## RbAgS in P63/mmc
PET-OMat-S+D3(BJ) (machine-learned potential) results
polycrystalline shear modulus in the Voigt-Reuss-Hill approximation: 19.77 GPa
E<sub>VRH</sub>: 49.76 GPa
single-crystal elastic constant C11: 81.95 GPa
single-crystal elastic constant C12: 38.35 GPa
single-crystal elastic constant C13: 12.80 GPa
single-crystal elastic constant C33: 43.65 GPa

## trigonal ordered Mg<sub>0.25</sub>Hg<sub>0.25</sub>Zn<sub>0.5</sub>Se in P3m1
MACE-MPA-0+D3(BJ) (machine-learned potential) results
remark: without LO-TO splitting
maximum zone-center phonon frequency (no LO-TO splitting): 293 cm^-1

## B4P2BiSb in P-4m2
DFT-HSE06 results
formation energy from the elements: 0.20 eV atom⁻¹

## tetragonal BaPbCl<sub>4</sub> in P4/mmm
optB88-vdW results
incompressibility: 36 GPa

## MgScCu4 in F-43m, +2% uniaxial strain along [111]
DFT-PBEsol results
remark: without LO-TO splitting
maximum zone-center phonon frequency (no LO-TO splitting): 304 cm^-1

## tetragonal CdCoOS in P4/nmm
DFT-r2SCAN results
magnetic moment: 0.65 Bohr magnetons per atom

## trigonal ordered Zr<sub>0.5</sub>Ti<sub>1.5</sub>BS in P3m1
SevenNet-0 (machine-learned potential) results
cell volume per atom: 14.0 Å^3/atom

## Mg4Te3Se in Pm-3m
BLYP+D3(BJ) results
calculated electronic band gap: 0.47 eV

## triclinic K<sub>3</sub>LuBrCl<sub>5</sub> in P1
DFT-r2SCAN results
remark: without LO-TO splitting
maximum zone-center phonon frequency (no LO-TO splitting): 268 cm^-1

## orthorhombic ordered Cd<sub>0.25</sub>Zn<sub>0.75</sub>Se<sub>0.25</sub>Te<sub>0.25</sub>S<sub>0.5</sub> in Amm2
DFT-r2SCAN results
hole conductivity effective mass (directional harmonic mean): 0.302 mₑ
highest Γ-point phonon frequency of the simulation cell: 291.4 cm^-1
excess enthalpy over a mechanical mixture of Amm2 CdZn<sub>3</sub>SeTe<sub>3</sub> and Amm2 CdZn<sub>3</sub>SeS<sub>3</sub>: 5.315 meV atom⁻¹

## Ba3Ca2SnS6 in C2
DFT-PBEsol results
CBM effective mass: 0.47 mₑ

## orthorhombic ordered Mg<sub>0.5</sub>Cd<sub>0.25</sub>Hg<sub>0.25</sub>S<sub>0.25</sub>Se<sub>0.75</sub> in Amm2
DFT-HSE06 results
formation energy from the elements: -0.98 eV atom⁻¹

## hexagonal NbVP in P-62m
DFT-r2SCAN results
remark: doubtful
bulk resistivity at room temperature: 91.2 μΩ-cm

## tetragonal ScHfSn in P4/nmm
SOGGA results
average DOS within approximately ±0.2 eV of the Fermi level: 0.690 states/eV per atom

## monoclinic BiSb<sub>3</sub>Te<sub>6</sub> in Pm
r2SCAN+D3(BJ) results
hole conductivity effective mass (directional harmonic mean): 0.108 mₑ
polycrystalline shear modulus in the Voigt-Reuss-Hill approximation: 19.30 GPa
E<sub>VRH</sub>: 47.53 GPa
ν<sub>VRH</sub>: 0.231
expt.: BiSb3Te6 (alloy, R-3m): shear modulus 20 GPa (ultrasonic pulse-echo); Bi0.5Sb1.5Te3 (alloy, R-3m): Young's modulus 42 GPa (polycrystal, hot pressed, PEM), Poisson's ratio 0.28 (polycrystal, hot pressed)

## trigonal SrLaAg<sub>2</sub>Ge<sub>2</sub> in P-3m1
SevenNet-0 (machine-learned potential) results
polycrystalline shear modulus in the Voigt-Reuss-Hill approximation: 19.00 GPa
E<sub>VRH</sub>: 50.02 GPa
single-crystal elastic constant C11: 95.00 GPa
single-crystal elastic constant C12: 43.88 GPa
single-crystal elastic constant C13: 34.76 GPa
single-crystal elastic constant C33: 40.91 GPa

## orthorhombic Pb<sub>3</sub>CdSSe<sub>3</sub> in Imm2
HSE12 results
calculated electronic band gap: 1.52 eV

## ilmenite-type ZnMnO<sub>3</sub>
r2SCAN+rVV10 results
formation energy from the elements: -1.96 eV atom⁻¹

## Rb2CsKAg4S4 in C2/m, -1% biaxial strain in the (100) plane
CHGNet 0.3.0 (machine-learned potential) results
cell volume per atom: 28.6 Å^3/atom

## Ga2B2AsP3 in Pm
SevenNet-l3i5 (machine-learned potential) results
cell volume per atom: 16.1 Å^3/atom

## cubic NbMnFeSn in F-43m
DFT-r2SCAN results
remark: without LO-TO splitting
maximum zone-center phonon frequency (no LO-TO splitting): 281 cm^-1

## tetragonal CuHg<sub>2</sub>AlS<sub>4</sub> in I-42m, keeping the CuHg<sub>2</sub>AlSe<sub>4</sub> lattice
DFT-r2SCAN results
average nearest-neighbour interatomic distance: 2.453 Å
average nearest-neighbor distance at the 4-coordinate S site: 2.550 Å

## CrTiCoSi in F-43m, on the lattice of CrMnCoSi
DFT-PBEsol results
remark: without LO-TO splitting
maximum zone-center phonon frequency (no LO-TO splitting): 379 cm^-1

## β-InSe in P63/mmc, +2% uniaxial strain along [1-100]
r2SCAN+D3(BJ) results
strain energy E<sub>s</sub>: 2.187 meV atom⁻¹
uniaxial normal stress (compression negative): 1.177 GPa